crystal	symmetry	experiment	theory	mean atomic volume [Å3/atom]
calcium magnesium silicide	Pnma, no. 62	volume 22.68 Å³/atom (100 K, diffraction)	PBE0	22.8
wurtzite AlN	P63mc	volume 10.43 Å³/atom (diffraction)	r2SCAN-L	10.4
rock-salt barium monoselenide	Fm-3m, no. 225	volume 35.94 Å³/atom (diffraction)	r2SCANh	36.7
rhombohedral cesium trichlorogermanate	R3m, no. 160	-	PBE0	34.0
LaVO4	P21/c	volume 13.91 Å³/atom (diffraction)	vdW-DF-cx	13.7
cobalt monophosphide	Pnma, no. 62	volume 11.66 Å³/atom (diffraction)	vdW-DF3-opt2	11.3
dicalcium ferrite	Pnma, no. 62	volume 12.40 Å³/atom (diffraction)	r2SCAN0	12.2
δ-NaAsSe2	-	volume 26.13 Å³/atom (diffraction)	RPBE	31.3
chalcopyrite copper aluminium disulphide	-	volume 18.38 Å³/atom (diffraction)	r2SCANh	18.4
Ni-Ti-Sn compound Ni2TiSn	Fm-3m, no. 225	volume 14.11 Å³/atom (diffraction)	rVV10	14.6
KYbSiS4	P2_1, no. 4	volume 24.10 Å³/atom (298 K, diffraction)	hybrid DFT (HSE06)	24.8
B2 LaMg	Pm-3m	volume 31.05 Å³/atom (diffraction)	optB88-vdW	30.7
monazite cerous phosphate	-	volume 12.48 Å³/atom (diffraction)	DFT (r2SCAN)	12.6
fergusonite samarium orthoniobate	-	-	r2SCANh	12.9
calcium ferrite-type strontium indium oxide	-	volume 13.10 Å³/atom (diffraction)	DFT (LDA)	12.8
farringtonite magnesium orthophosphate	P2_1/c, no. 14	volume 10.99 Å³/atom (diffraction)	PET-MAD (a learned potential that was trained on r2SCAN), at its own relaxed structure and not DFT's	12.2